Computed values

## LaRh3Al2 (P6/mmm)
DFT (PBE) results
average volume per atom: 18 Å³ per atom

## calcium monohydride (No. 129)
r2SCAN+rVV10 results
average volume per atom: 21 Å³ per atom

## Ba1 Pt1 Zn2 (No. 63)
r2SCAN meta-GGA results
average volume per atom: 23 Å³ per atom

## Au1 Cs2 Pt1 (No. 164)
r2SCAN+rVV10 results
average volume per atom: 37 Å³ per atom

## Mo1 P2 Se2 (No. 194)
r2SCAN+D4 results
average volume per atom: 21 Å³ per atom

## Ir6 Mg1 (No. 148)
r2SCAN meta-GGA results
average volume per atom: 14 Å³ per atom

## LaCuSe2 (P21/c)
r2SCAN meta-GGA results
average volume per atom: 23 Å³ per atom
observed: volume 23.06 Å³/atom (diffraction)

## Br1 H1 N2 Sr4 (No. 166)
HSE06 hybrid DFT results
average volume per atom: 22 Å³ per atom

## Bi3 Sr1 (No. 139)
r2SCAN meta-GGA results
average volume per atom: 33 Å³ per atom

## magnesium scandium sulfide (No. 10)
r2SCAN+rVV10 results
average volume per atom: 20 Å³ per atom
observed: MgSc2S4 (Fd-3m): volume 21.43 Å³/atom (diffraction)

## Mo1 Si1 Tc2 (No. 225)
r2SCAN meta-GGA results
average volume per atom: 14 Å³ per atom

## In1 Te3 Y1 (No. 164)
optB86b-vdW results
average volume per atom: 36 Å³ per atom